First-principles data

According to G0W0 from r2SCAN, YMo2SbO9 (C2/c, #15) has an onset of fast impact ionization (II) by conduction electrons in one-shot GW of 8.65 eV, a calculated E_g (G0W0, as used in the ionization rates) of 5.29 eV, a G0W0 onset of fast hole-initiated impact ionisation of 7.6 eV and a hot-electron lifetime 15 eV above the conduction band edge (G0W0) of 1.22 fs.

According to G0W0 from r2SCAN, bismuth tungsten oxide (Bi14WO24) (P1, #1) has an onset of fast impact ionization (II) by conduction electrons in one-shot GW of 6.9 eV, a calculated E_g (G0W0, as used in the ionization rates) of 4.39 eV, a G0W0 onset of fast hole-initiated impact ionisation of 6.8 eV and a hot-electron lifetime 15 eV above the conduction band edge (G0W0) of 0.87 fs.

As measured, As4O6 (Fd-3m) has a band gap of 4.0 eV (senarmontite type). At the G0W0 from r2SCAN level, As4O6 (Fd-3m, #227) shows an onset of fast impact ionization (II) by conduction electrons in one-shot GW of 9.49 eV, a calculated E_g (G0W0, as used in the ionization rates) of 7.09 eV, a G0W0 onset of fast hole-initiated impact ionisation of 10.0 eV and a hot-electron lifetime 15 eV above the conduction band edge (G0W0) of 1.51 fs.

At the G0W0 from r2SCAN level, strontium titanium oxide (SrTi4O9) (Pmmn, #59) shows an onset of fast impact ionization (II) by conduction electrons in one-shot GW of 8.08 eV, a G0W0 onset of fast hole-initiated impact ionisation of 15.2 eV, a hot-electron lifetime 15 eV above the conduction band edge (G0W0) of 0.77 fs and a calculated E_g (G0W0, as used in the ionization rates) of 4.83 eV.

Experiment gives CdTe (F-43m) a band gap of 1.45 eV (cubic). At the G0W0 from r2SCAN level, cadmium telluride (CdTe) shows an onset of fast impact ionization (II) by conduction electrons in one-shot GW of 6.49 eV, a calculated E_g (G0W0, as used in the ionization rates) of 1.73 eV, a G0W0 onset of fast hole-initiated impact ionisation of 7.7 eV and a hot-electron lifetime 15 eV above the conduction band edge (G0W0) of 0.57 fs.

At the G0W0 from r2SCAN level, Bi2Ge2Se5 (P-3m1, #164) shows an onset of fast impact ionization (II) by conduction electrons in one-shot GW of 3.92 eV, a calculated E_g (G0W0, as used in the ionization rates) of 0.83 eV, a G0W0 onset of fast hole-initiated impact ionisation of 3.5 eV and a hot-electron lifetime 15 eV above the conduction band edge (G0W0) of 0.46 fs.

At the G0W0 from r2SCAN level, magnesium beryllium selenide (MgBe2Se3) (Cmc2_1, #36) shows an onset of fast impact ionization (II) by conduction electrons in one-shot GW of 7.84 eV, a calculated E_g (G0W0, as used in the ionization rates) of 5.18 eV, a G0W0 onset of fast hole-initiated impact ionisation of 12.1 eV and a hot-electron lifetime 15 eV above the conduction band edge (G0W0) of 0.59 fs.

According to G0W0 from r2SCAN, magnesium mercury telluride (MgHg2Te3) (Cc, #9) has an onset of fast impact ionization (II) by conduction electrons in one-shot GW of 5.58 eV, a calculated E_g (G0W0, as used in the ionization rates) of 1.21 eV, a G0W0 onset of fast hole-initiated impact ionisation of 3.6 eV and a hot-electron lifetime 15 eV above the conduction band edge (G0W0) of 0.54 fs.

According to G0W0 from r2SCAN, magnesium zirconium nitride (MgZrN2) (I4_1/amd, #141) has an onset of fast impact ionization (II) by conduction electrons in one-shot GW of 7.92 eV, a calculated E_g (G0W0, as used in the ionization rates) of 1.67 eV, a G0W0 onset of fast hole-initiated impact ionisation of 4.5 eV and a hot-electron lifetime 15 eV above the conduction band edge (G0W0) of 0.94 fs.

According to G0W0 from r2SCAN, Zr2Se3S (Pm, #6) has an onset of fast impact ionization (II) by conduction electrons in one-shot GW of 4.93 eV, a calculated E_g (G0W0, as used in the ionization rates) of 1.34 eV, a G0W0 onset of fast hole-initiated impact ionisation of 3.5 eV and a hot-electron lifetime 15 eV above the conduction band edge (G0W0) of 0.51 fs.

Measurements on Si0.5Ge0.5 (alloy, amorphous) find an optical gap of 1.45 eV (film, hydrogenated a-Si,Ge:H, about 50 at.% Ge, glow discharge, Tauc plot). At the G0W0 from r2SCAN level, zincblende GeSi shows an onset of fast impact ionization (II) by conduction electrons in one-shot GW of 5.07 eV, a calculated E_g (G0W0, as used in the ionization rates) of 1.25 eV, a G0W0 onset of fast hole-initiated impact ionisation of 5.0 eV and a hot-electron lifetime 15 eV above the conduction band edge (G0W0) of 0.49 fs.

As measured, MgSiAs2 (I-42d) has a band gap of 1.83 eV. According to G0W0 from r2SCAN, chalcopyrite MgSiAs2 (I-42d) has an onset of fast impact ionization (II) by conduction electrons in one-shot GW of 5.31 eV, a calculated E_g (G0W0, as used in the ionization rates) of 2.12 eV and a hot-electron lifetime 15 eV above the conduction band edge (G0W0) of 0.48 fs.

Experimentally, BaTi4O9 (Pmmn) has a band gap of 3.7 eV. According to G0W0 from r2SCAN, barium titanium oxide (BaTi4O9) (Pmmn, #59) has an onset of fast impact ionization (II) by conduction electrons in one-shot GW of 8.88 eV, a calculated E_g (G0W0, as used in the ionization rates) of 4.67 eV, a G0W0 onset of fast hole-initiated impact ionisation of 10.6 eV and a hot-electron lifetime 15 eV above the conduction band edge (G0W0) of 0.80 fs.

According to G0W0 from r2SCAN, hafnium tin oxide (HfSnO4) (Cmmm, #65) has an onset of fast impact ionization (II) by conduction electrons in one-shot GW of 10.99 eV, a calculated E_g (G0W0, as used in the ionization rates) of 4.71 eV, a G0W0 onset of fast hole-initiated impact ionisation of 16.1 eV and a hot-electron lifetime 15 eV above the conduction band edge (G0W0) of 2.02 fs.

Experiment gives ZrW2O8 (P213) a band gap of 4.0 eV. At the G0W0 from r2SCAN level, zirconium tungsten oxide (ZrW2O8) (C2/c, #15) shows an onset of fast impact ionization (II) by conduction electrons in one-shot GW of 8.97 eV, a calculated E_g (G0W0, as used in the ionization rates) of 5.48 eV, a G0W0 onset of fast hole-initiated impact ionisation of 17.1 eV and a hot-electron lifetime 15 eV above the conduction band edge (G0W0) of 1.25 fs.

According to G0W0 from r2SCAN, Y2MoTe3O12 (Pnma) has an onset of fast impact ionization (II) by conduction electrons in one-shot GW of 8.67 eV, a calculated E_g (G0W0, as used in the ionization rates) of 4.92 eV, a G0W0 onset of fast hole-initiated impact ionisation of 8.8 eV and a hot-electron lifetime 15 eV above the conduction band edge (G0W0) of 1.26 fs.

According to G0W0 from r2SCAN, Cd4SeS3 (R3m) has an onset of fast impact ionization (II) by conduction electrons in one-shot GW of 8.12 eV, a calculated E_g (G0W0, as used in the ionization rates) of 1.95 eV, a G0W0 onset of fast hole-initiated impact ionisation of 12.5 eV and a hot-electron lifetime 15 eV above the conduction band edge (G0W0) of 0.69 fs.

At the G0W0 from r2SCAN level, ternary skutterudite Ge3Ir2Se3 (R-3, #148) shows an onset of fast impact ionization (II) by conduction electrons in one-shot GW of 4.34 eV, a calculated E_g (G0W0, as used in the ionization rates) of 1.47 eV, a G0W0 onset of fast hole-initiated impact ionisation of 4.7 eV and a hot-electron lifetime 15 eV above the conduction band edge (G0W0) of 0.61 fs.

When MgSb2O6 (P42/mnm) is measured, the optical gap is 4.3 eV (powder, optical). At the G0W0 from r2SCAN level, MgSb2O6 (P-31m, #162) shows an onset of fast impact ionization (II) by conduction electrons in one-shot GW of 13.89 eV, a calculated E_g (G0W0, as used in the ionization rates) of 5.02 eV, a G0W0 onset of fast hole-initiated impact ionisation of 8.1 eV and a hot-electron lifetime 15 eV above the conduction band edge (G0W0) of 5.63 fs.

At the G0W0 from r2SCAN level, SbSe2 (C2/m, #12) shows an onset of fast impact ionization (II) by conduction electrons in one-shot GW of 4.87 eV, a calculated E_g (G0W0, as used in the ionization rates) of 1.46 eV, a G0W0 onset of fast hole-initiated impact ionisation of 3.7 eV and a hot-electron lifetime 15 eV above the conduction band edge (G0W0) of 0.47 fs.

At the G0W0 from r2SCAN level, InSbTe3 (Cmc2_1, #36) shows an onset of fast impact ionization (II) by conduction electrons in one-shot GW of 3.91 eV, a G0W0 onset of fast hole-initiated impact ionisation of 2.9 eV, a hot-electron lifetime 15 eV above the conduction band edge (G0W0) of 0.45 fs and a calculated E_g (G0W0, as used in the ionization rates) of 1.12 eV.

According to G0W0 from r2SCAN, thallium iridium chloride (Tl3IrCl6) (P2_1/c, #14) has an onset of fast impact ionization (II) by conduction electrons in one-shot GW of 8.01 eV, a calculated E_g (G0W0, as used in the ionization rates) of 3.22 eV, a G0W0 onset of fast hole-initiated impact ionisation of 6.3 eV and a hot-electron lifetime 15 eV above the conduction band edge (G0W0) of 0.98 fs.

According to G0W0 from r2SCAN, scandium indium oxide (ScIn3O6) (R3, #146) has an onset of fast impact ionization (II) by conduction electrons in one-shot GW of 10.04 eV, a calculated E_g (G0W0, as used in the ionization rates) of 4.08 eV, a G0W0 onset of fast hole-initiated impact ionisation of 11.5 eV and a hot-electron lifetime 15 eV above the conduction band edge (G0W0) of 1.69 fs.

At the G0W0 from r2SCAN level, Hf(CN2)2 (Pbcn, #60) shows an onset of fast impact ionization (II) by conduction electrons in one-shot GW of 7.63 eV, a calculated E_g (G0W0, as used in the ionization rates) of 4.60 eV and a hot-electron lifetime 15 eV above the conduction band edge (G0W0) of 1.26 fs.

According to G0W0 from r2SCAN, BeP2N4 (R-3) has an onset of fast impact ionization (II) by conduction electrons in one-shot GW of 10.73 eV, a calculated E_g (G0W0, as used in the ionization rates) of 6.42 eV, a G0W0 onset of fast hole-initiated impact ionisation of 10.3 eV and a hot-electron lifetime 15 eV above the conduction band edge (G0W0) of 2.04 fs.

According to G0W0 from r2SCAN, Sn2Sb2Se5 (P-3m1, #164) has an onset of fast impact ionization (II) by conduction electrons in one-shot GW of 3.13 eV, a calculated E_g (G0W0, as used in the ionization rates) of 0.42 eV, a G0W0 onset of fast hole-initiated impact ionisation of 3.1 eV and a hot-electron lifetime 15 eV above the conduction band edge (G0W0) of 0.44 fs.

At the G0W0 from r2SCAN level, hafnium zirconium nitride (Hf2ZrN4) (Pnma, #62) shows an onset of fast impact ionization (II) by conduction electrons in one-shot GW of 6.66 eV, a G0W0 onset of fast hole-initiated impact ionisation of 4.9 eV, a hot-electron lifetime 15 eV above the conduction band edge (G0W0) of 0.67 fs and a calculated E_g (G0W0, as used in the ionization rates) of 2.03 eV.

In experiments on MoTe2 (phase not stated), the band gap is 1.0 eV (layer-type structure). At the G0W0 from r2SCAN level, molybdenum telluride (MoTe2) (R3m, #160) shows an onset of fast impact ionization (II) by conduction electrons in one-shot GW of 3.04 eV, a calculated E_g (G0W0, as used in the ionization rates) of 0.84 eV, a G0W0 onset of fast hole-initiated impact ionisation of 3.0 eV and a hot-electron lifetime 15 eV above the conduction band edge (G0W0) of 0.54 fs.

According to G0W0 from r2SCAN, YAlCO (P63mc) has an onset of fast impact ionization (II) by conduction electrons in one-shot GW of 6.77 eV, a calculated E_g (G0W0, as used in the ionization rates) of 2.56 eV, a G0W0 onset of fast hole-initiated impact ionisation of 5.7 eV and a hot-electron lifetime 15 eV above the conduction band edge (G0W0) of 0.70 fs.

According to G0W0 from r2SCAN, AgZn2InTe4 (I-42m) has an onset of fast impact ionization (II) by conduction electrons in one-shot GW of 5.91 eV, a calculated E_g (G0W0, as used in the ionization rates) of 1.65 eV, a G0W0 onset of fast hole-initiated impact ionisation of 4.8 eV and a hot-electron lifetime 15 eV above the conduction band edge (G0W0) of 0.56 fs.

As measured, NaSb (P21/c) has a band gap of 0.82 eV. At the G0W0 from r2SCAN level, sodium antimonide (NaSb) (P2_1/c, #14) shows an onset of fast impact ionization (II) by conduction electrons in one-shot GW of 3.45 eV, a calculated E_g (G0W0, as used in the ionization rates) of 1.10 eV, a G0W0 onset of fast hole-initiated impact ionisation of 2.7 eV and a hot-electron lifetime 15 eV above the conduction band edge (G0W0) of 0.38 fs.

According to G0W0 from r2SCAN, MgSnAsP (I212121) has an onset of fast impact ionization (II) by conduction electrons in one-shot GW of 5.15 eV, a calculated E_g (G0W0, as used in the ionization rates) of 1.83 eV, a G0W0 onset of fast hole-initiated impact ionisation of 3.6 eV and a hot-electron lifetime 15 eV above the conduction band edge (G0W0) of 0.45 fs.